At the r2SCAN+rVV10 level, NaPd3TeCl (I4/mmm) shows an average volume per atom of 21.4 A^3/atom.
According to DD-r2SCANH with spin-orbit coupling, BaPbW2O8 (barium lead tungsten oxide) (I-4m2) has a calculated band gap of 6.53 eV.
According to r²SCAN, TlLuS2 (thallium lutetium sulfide) (R-3m) has an E_f of -1.68 eV/atom.
According to r2SCAN+rVV10, SrCd2SbAs (P2_1/m) has an average volume per atom of 27.8 A^3/atom.
At the r2SCAN+rVV10 level, Pb2SnBrF5 (P4mm) shows an E_f of -2.31 eV/atom.
According to vdW-DF-cx, RaHgS2 (Cmc21) has a net spin moment of 0.00 μB per atom.
At the r²SCAN level, In2AlF9 (indium aluminum fluoride) (P321) shows a maximum longitudinal piezoelectric strain coefficient d of 3.6 pC/N, a maximum longitudinal piezoelectric modulus e_max of 0.28 C/m², a maximum piezoelectric voltage constant g_33 over all directions of 69.0 mV m/N, a hydrostatic charge constant (d_h) of 0.0 pC/N and a maximum shear piezoelectric coefficient of 7.3 pC/N.
At the r²SCAN level, Ba2RuH5 (barium ruthenium hydride) (I4mm) shows an E_f of -0.55 eV/atom.
At the r2SCAN+rVV10 level, AuI (P42/ncm) shows an E_f of -0.03 eV/atom. When it is measured, the formation enthalpy is 0 eV/atom (powder, 298.15 K, evaluated thermochemical table).
According to r²SCAN, karrooite (MgTi2O5) has an average volume per atom of 11.3 A^3/atom. Experimentally, it has a volume of 11.37 Å³/atom (diffraction).
According to Boltzmann equation in PET-MAD, on a structure that the potential relaxed and DFT didn't, ScSbS3 (Pnma) (temperature: 300) has an average phonon thermal conductivity at 300 K from Boltzmann transport with an ML potential of 2.05 W m⁻¹ K⁻¹, a κ_ph at 300 K along the most thermally conductive direction, from the BTE using a machine learning potential (MLP) of 2.25 W m⁻¹ K⁻¹, a lowest directional lattice thermal conductivity at 300 K from the Boltzmann transport equation with a machine-learning interatomic potential of 1.93 W m⁻¹ K⁻¹, a κ_L,max/κ_L,min at 300 K (MLIP, BTE) of 1.16, a mean phonon thermal conductivity κ_ph at 300 K for isotopically pure material (Boltzmann transport, machine-learned force field) of 2.06 W m⁻¹ K⁻¹ and a mean frequency-normalised phonon linewidth at 300 K from MLIP-based Boltzmann transport of 2.8 %.
According to HSE06, tetragonal double perovskite Sr2ZnWO6 has an average volume per atom of 12.5 A^3/atom. Experiment gives Sr2ZnWO6 (Fm-3m) a volume of 12.59 Å³/atom (diffraction).
According to r2SCAN+rVV10, monoclinic GeP has a calculated density of 4.02 g/cm3, an energy relative to competing phases of -13 meV atom⁻¹ and an energy of cohesion of 3.82 eV/atom. When GeP (tetragonal high-pressure phase (distorted NaCl), quenched, I4mm) is measured, the density is 4.9 g/cm³ (X-ray density).
At the r2SCAN+rVV10, averaged at 300 K level, LiSrSb (lithium strontium antimonide) (Pnma) shows a ⟨m_h*⟩ of 0.35 mₑ.
According to r2SCAN+rVV10, AuScO2 (gold scandium oxide) (P6_3/mmc) has an average volume per atom of 13.6 A^3/atom.
According to r²SCAN, Ruddlesden–Popper Sr3Ti2O7 has an average volume per atom of 12.9 A^3/atom. In experiments on it, the volume is 12.92 Å³/atom (diffraction).
According to HSE06, CsRbCu2Se2 (cesium rubidium copper selenide) (P2_1/m) has a calculated smallest direct band-gap energy E_g,dir of 2.58 eV.
According to r²SCAN, Na3Y2Rh9O18 (sodium yttrium rhodium oxide) (C2/m) has a calculated density of 6.44 g/cm3, an energy relative to competing phases of 46 meV atom⁻¹ and an energy of cohesion of 5.00 eV/atom.
At the r²SCAN level, K3CuW2O8 (potassium copper tungsten oxide) (C2/c) (spin-restricted) shows an E_f of -2.10 eV/atom.
According to vdW-DF-cx, BiSF (Pmn2_1) has a net spin moment of 0.00 μB per atom.
According to anisotropic Eliashberg theory in r2SCAN, CaRh2 (Fd-3m) has an anisotropic Eliashberg T_c (r2SCAN) of 16.7 K. In experiments on it, the superconducting temperature is 6.4 K (C15).
At the r²SCAN level, Li2BaSi (lithium barium silicide) (Pmmn) shows a maximum zone-center phonon frequency without the nonanalytic correction of 404 cm-1, a minimum optical vibrational frequency of 55 cm-1 and a root-mean-square vibrational frequency of 244 cm-1.
According to r²SCAN, the K-Ni-In compound KNiIn8 (Fm-3m) has an average volume per atom of 28.7 A^3/atom.
According to r2SCAN+rVV10, LiAg3Br4 (lithium silver bromide) (P-43m) has an E_f of -0.70 eV/atom.
At the r²SCAN level, KNbWO6 (potassium niobium tungsten oxide) (R3m) shows a calculated density of 5.63 g/cm3, an energy relative to competing phases of 42 meV atom⁻¹ and an energy of cohesion of 6.15 eV/atom.
At the r2SCAN, for the best-conducting or the mean polarisation level, the Pt-Cd-Sn compound PtCdSn (F-43m) (wavelength: 633, thickness: 10) (remark: above a zero of ε1 at 2.43 eV that is too damped to count) shows a lowest plasmon energy for the electric field along the most conductive direction or averaged over directions of 12.42 eV.
According to r2SCAN+rVV10, LuB2C (Pbam) has a net spin moment of 0.00 μB per atom.
According to r2SCAN+rVV10, SmOI (R-3m) has an E_f of -2.93 eV/atom.
According to r²SCAN, TaCo2B2 (tantalum cobalt boride) (P3_1) has an average volume per atom of 9.6 A^3/atom.
At the DD-r2SCANH with spin-orbit coupling level, Li7Ge2VO10 (Cm) shows a calculated band gap of 7.75 eV.
According to r²SCAN, ordered Mg0.5Cd0.5Ag (Fm-3m) has an E_f of -0.15 eV/atom.
According to r2SCAN+rVV10, SbSeCl (Pnma) has an average volume per atom of 27.4 A^3/atom.